akimotoite (MgSiO3) (R-3) by LDA → a 4.701 angstrom, unit-cell edge length c 13.427 angstrom [experiment: a = 4.72, c = 13.52 Å (ilmenite)]
B4Mg (Pnma) by BEEF-vdW → a 5.496 angstrom, lattice parameter b 4.399 angstrom, unit-cell edge length c 7.417 angstrom [experiment: a = 5.464, b = 4.428, c = 7.472 Å (diffraction, on the paper's own axes)]
wurtzite-derived N3PZn2 by BLYP → a 9.510 angstrom, lattice parameter b 5.558 angstrom, unit-cell edge length c 5.046 angstrom [experiment: a = 9.418, b = 5.44, c = 4.948 Å (powder X-ray diffraction, on the paper's own axes)]
HfPtSn (F-43m) by PBEsol → a 6.311 angstrom [experiment: a = 6.31 Å (diffraction)]
rock-salt EuS by PBE → a 5.840 angstrom [experiment: a = 5.969 Å (rock salt)]
Pd3P2S8 (P-3m1) by PBE → a 7.251 angstrom, unit-cell edge length c 7.621 angstrom [experiment: a = 6.836, c = 7.239 Å (diffraction)]
H2O2Sr (Pnma) by r2SCANh → a 9.825 angstrom, lattice parameter b 3.910 angstrom, unit-cell edge length c 6.035 angstrom
Cr2NiO4 (Fd-3m) by LAK → a 8.406 angstrom [experiment: a = 8.299 Å (spinel, powder, XRD)]
Cs-I by r2SCANh → a 6.276 angstrom [experiment: a = 6.14 Å (bcc, 298 K)]
Ge2Os (C2/m) by r2SCAN+rVV10 → a 8.975 angstrom, lattice parameter b 3.100 angstrom, unit-cell edge length c 7.689 angstrom, unit-cell angle β 119.19 deg
B2CLuNi2 (I4/mmm) by PBE+D3 → a 3.438 angstrom, unit-cell edge length c 10.473 angstrom [experiment: a = 3.462 Å (298 K)]
CrB-type BNi by r2SCAN+D3 → a 2.899 angstrom, lattice parameter b 7.285 angstrom, unit-cell edge length c 2.952 angstrom [experiment: a = 2.93 Å (oC8, on the paper's own axes)]
LiO8V3 (P21/m) by vdW-DF-cx → a 6.703 angstrom, lattice parameter b 3.555 angstrom, unit-cell edge length c 11.723 angstrom, unit-cell angle β 104.68 deg
rock-salt BrNa (Fm-3m) by revPBE+D3 → a 5.893 angstrom [experiment: a = 5.94 Å (NaCl structure, x-ray diffraction)]
HPd (Fm-3m) by r2SCAN → a 4.102 angstrom [experiment: a = 4.09 Å]
In2O16Rb2Te6 (P-1) by rVV10 → a 5.841 angstrom, lattice parameter b 7.620 angstrom, unit-cell edge length c 11.246 angstrom, α 80.43 deg, unit-cell angle β 89.29 deg, angle between the a and b axes 69.04 deg